First-principles data

Compound & Symmetry & Case & Theory & Remark & Atomic volume [A^3/atom] & measured \\
\hline
AuVO$_{3}$ & #148 & - & MACE-MPA-0 (machine-learned potential) & - & 12.6 & - \\
InAl$_{2}$BP$_{4}$ & #160 & at 8 GPa & PET-OMat-S (machine-learned potential) & - & 18.2 & - \\
In$_{5}$NP$_{4}$ & #82 & - & PET-OMAD-S (machine-learned potential) & - & 23.0 & - \\
InSbSeTe2 & C2/m & +1% uniaxial strain along [010] & HSE06+D3(BJ) & - & 28.4 & - \\
rock-salt ZnS & - & - & r²SCAN-L & - & 16.4 & ZnS (16-layer polytype, P63mc): volume = 19.78 Å³/atom (diffraction) \\
TaWMoAs$_{3}$ & #146 & - & GAM & doubtful: it relaxed to a cell whose proportions differ from the given one's by over 8% & 15.9 & - \\
LaPdAg$_{2}$ & #160 & - & DFT-PBEsol & - & 21.6 & - \\
Rb$_{2}$AcYTeS$_{3}$ & #6 & - & TM & - & 31.9 & - \\